| compound | space group | case | method | atomic volume [A^3/atom] | observed |
|---|---|---|---|---|---|
| Bi1 O4 Sc1 | Cmmm | under biaxial strain of -0.5% in the (010) plane | MACE-MPA-0 (machine-learned potential) | 13.4 | - |
| Ni1 Sc3 Zn2 | P-3m1 | 9 GPa | PET-MAD-S 1.6 (machine-learned potential) | 15.9 | - |
| ZrAl3-type Pd3In | I4/mmm | +0.5% uniaxial strain along [001] | r2SCAN meta-GGA | 16.1 | - |
| Cr1 Na2 O4 | R-3 | under biaxial strain of -0.5% in the (0001) plane | DFT-LDA | 13.9 | unstrained Cr1 Na2 O4 (Cmcm): volume 13.84 Å³/atom (diffraction) |
| Al1 N1 V2 | P63/mmc | - | r2SCAN+rVV10 | 11.4 | - |
| Ga3Al3P4Sb2 | P3m1 | - | Hartree-Fock | 24.1 | - |
| WTe2 | P-6m2 | -1% biaxial strain in the (0001) plane | rev-vdW-DF2 | 25.7 | - |
| O2 Se1 | Pmc21 | under biaxial strain of -1% in the (010) plane | DFT-LDA | 12.9 | unstrained O2 Se1 (P42/mbc): volume 14.58 Å³/atom (139 K, diffraction) |
| Chevrel-phase Mo3S4 | - | -1.5% [1-100] uniaxial strain | CHGNet 0.3.0 (machine-learned potential) | 19.9 | unstrained Mo3S4 (R-3): volume 18.99 Å³/atom (diffraction) |
| cubic CaVO3 | Pm-3m | - | AM05+U | 11.0 | - |
| F5 Fr2 Pd1 | P4/mmm | under biaxial strain of +0.5% in the (001) plane | DFT (PBEsol) | 22.8 | - |
| Cd4Ag5 | I4/mmm | - | SevenNet-0 (machine-learned potential) | 19.5 | - |